| Crystal | Space group | System | measured | Functional | Result |
|---|---|---|---|---|---|
| WS₂ (tungsten sulfide) | - | freestanding sheet, in-plane strain: -1%, biaxial | - | HSE06 | calculated VBM–CBM gap 2.4 eV |
| intermetallic CrPt₆Pb | P4/mmm, No. 123 | - | - | optB88-vdW | N(E) within ~0.2 eV of EF 1.091 states/eV per atom; DOS spin polarization near EF 53.95 %; largest atomic spin magnetic moment 2.710 μ_B |
| K2ZrF4Br2 | I4/mmm | - | - | PBEsol | enthalpy of formation -2.9 eV/atom |
| LaCoO₃ (lanthanum cobalt oxide) | R3̄c, No. 167 | +0.5% (0001) biaxial strain | unstrained LaCoO3 (Pm-3m): volume 11.15 Å³/atom (diffraction) | r²SCAN | mean atomic volume 11 Å3/atom |
| CsRbK2Ca4Bi4 | I4mm | - | - | SevenNet-l3i5 (machine-learned potential) | GH 4.54 GPa; VRH-averaged elastic modulus E 12.41 GPa; C11 21.61 GPa; C12 9.36 GPa; C13 12.87 GPa; C33 28.78 GPa |
| AgAlGaLiS₄ | I4̄, No. 82 | - | - | LDA | mean atomic volume 20 Å3/atom |
| CuFeBr2I2 | P1 | - | - | PBEsol | reciprocal of the direction-averaged inverse hole effective mass 1.194 m_e; largest atomic spin magnetic moment 3.468 μ_B |
| CoCuO4 | I41md | at 12 GPa | - | HSE03 | largest atomic spin magnetic moment 0.873 μ_B |